Sb2S3, sheet
functional: HSEsol
calculated direct band gap: 1.900 eV

ordered Ta<sub>0.25</sub>Nb<sub>0.75</sub>N (Imm2, #44), -1.2% isotropic strain within the (001) plane
functional: MACE-MPA-0 (machine-learned potential)
elastic strain energy: 6.514 meV per atom
average in-plane stress (tensile positive): -8.067 GPa

TaNiGeSi (Pm, #6)
functional: PET-OMat-S (machine-learned potential)
ΔH<sub>f</sub>: -0.25 eV/atom

K4CdP2 (R-3m), +1% uniaxial strain along [0001]
functional: LDA
a-axis lattice constant: 5.500 angstrom
lattice parameter c: 26.74 angstrom
ρ: 2.351 g/cm^3
avg. NN distance r<sub>NN</sub>: 2.859 angstrom
distance from phosphorus to the closest atom in its first coordination shell: 2.375 angstrom
largest P–ligand distance in the first coordination shell: 2.375 angstrom
expt.: unstrained K4CdP2 (R-3m): a = 5.681 Å (single crystal, single-crystal X-ray diffraction)

ordered Mg<sub>0.25</sub>Hg<sub>0.25</sub>Zn<sub>0.5</sub>Te (P-4m2, #115)
functional: SCAN
remark: doubtful: it includes the strain energy of another functional's geometry
ΔH<sub>f</sub>: -0.51 eV/atom

barium diselenide (BaSe<sub>2</sub>) (I4/mmm, #139)
functional: GGA-PBE
remark: without LO-TO splitting
highest phonon wavenumber at q = 0 (without LO–TO splitting): 263 1/cm

PtSn<sub>4</sub> (Ccce, #68), uniaxial strain ∥ [001]: -1.5%
functional: r²SCAN
electronic DOS in a window of about ±0.2 eV centered on the Fermi energy: 0.314 states/eV per atom

wurtzite mercury telluride, -1.2% isotropic strain within the (11-20) plane
functional: Stillinger-Weber (force field)
elastic strain energy: 1.877 meV per atom
average in-plane stress (tensile positive): -0.740 GPa

Zn2BVAs4 (I-4)
functional: PET-MAD-S 1.6 (machine-learned potential)
ΔH<sub>f</sub>: -0.05 eV/atom

zinc-blende InP (F-43m), +1.5% uniaxial strain along [110], other dimensions held
functional: LDA
electron effective mass m*: 0.04 m₀
expt.: unstrained InP (cubic, F-43m): electron mass 0.08 m_e

dinickel silicide (Ni<sub>2</sub>Si) (Pnma, #62), uniaxial strain ∥ [100]: +3%
functional: GGA-PBEsol
a-axis lattice constant: 5.053 angstrom
unit-cell parameter b: 3.668 angstrom
lattice parameter c: 6.950 angstrom
ρ: 7.500 g/cm^3
avg. NN distance r<sub>NN</sub>: 2.291 angstrom
distance from nickel to the closest atom in its first coordination shell: 2.271 angstrom
expt.: Ni2Si (Pnma): a = 4.992, b = 3.741, c = 7.061 Å (on the paper's own axes); unstrained Ni2Si (Pnma): density 7.4 g/cm³ (300 K)

β-lithium sulfate, uniaxial strain ∥ [010]: -2.25%
functional: GGA-PBEsol
electron effective mass m*: 0.64 m₀

CaSnF<sub>6</sub> (R-3, #148)
functional: CHGNet 0.3.0 (machine-learned potential)
V/N: 18.7 Å³ per atom

greenockite (cadmium sulphide), -1.2% isotropic strain within the (11-20) plane
functional: GGA-PBEsol
calculated band gap E<sub>g</sub>: 1.09 eV
expt.: unstrained CdS (P63mc): band gap 2.4 eV (bulk)

In<sub>2</sub>NP (R-3m, #166)
functional: GGA-PBEsol
ρ: 6.995 g/cm^3
avg. NN distance r<sub>NN</sub>: 2.478 angstrom
a-axis lattice constant: 3.521 angstrom
lattice parameter c: 18.22 angstrom
mean In-site bond distance (CN = 6): 2.543 angstrom

ordered Ta<sub>0.25</sub>Nb<sub>0.75</sub>P (Imm2, #44)
functional: MACE-MPA-0 (machine-learned potential)
V/N: 15.5 Å³ per atom

TiSnSe<sub>4</sub> (Imma, #74)
functional: r²SCAN
V/N: 25.3 Å³ per atom

HfSSe, freestanding sheet, uniaxially strained by +3.2% along a shortest lattice vector, transverse dimensions unchanged
functional: GGA-PBE
electron affinity: 4.97 eV

Hg7S4Se3 (R3m)
functional: Stillinger-Weber (force field)
elastic stiffness constant C<sub>44</sub>: 19.49 GPa
ν<sub>H</sub>: 0.341
v<sub>L</sub> (polycrystal): 3.354 km/s
transverse sound velocity v<sub>t</sub> of the polycrystalline aggregate: 1.649 km/s
θ<sub>D</sub>^el: 185.2 K

magnesium metagermanate (MgGeO<sub>3</sub>) (C2/m, #12), uniaxial strain ∥ [100]: +1.5%
functional: AM05
calculated direct band gap: 2.789 eV
expt.: unstrained MgGeO3 (Pbca): optical gap 5.68 eV (polycrystal, 295 K, diffuse reflectance)

ordered CdS<sub>0.25</sub>Se<sub>0.5</sub>Te<sub>0.25</sub> (Pm, #6), +1% isotropic strain within the (001) plane
functional: GGA-PBEsol
remark: doubtful: the gap is so narrow that the bands may be inverted
electron effective mass m*: 0.05 m₀

NaMgGaO3 (#15)
functional: MACE-MPA-0 (machine-learned potential)
V/N: 12.4 Å³ per atom

ScCu2InO4 (P-3m1), +2% biaxial strain in the (0001) plane, other dimensions held
functional: GGA-PBEsol
avg. NN distance r<sub>NN</sub>: 1.911 angstrom
distance from scandium to the closest atom in its first coordination shell: 2.151 angstrom
largest Sc–ligand distance in the first coordination shell: 2.151 angstrom

RbAsF6 (R-3), at 6 GPa
functional: GGA-PBE
a-axis lattice constant: 5.205 angstrom
ρ: 4.102 g/cm^3
avg. NN distance r<sub>NN</sub>: 1.909 angstrom
distance from fluorine to the closest atom in its first coordination shell: 1.763 angstrom
largest F–ligand distance in the first coordination shell: 1.763 angstrom
volumetric change: -22.85 %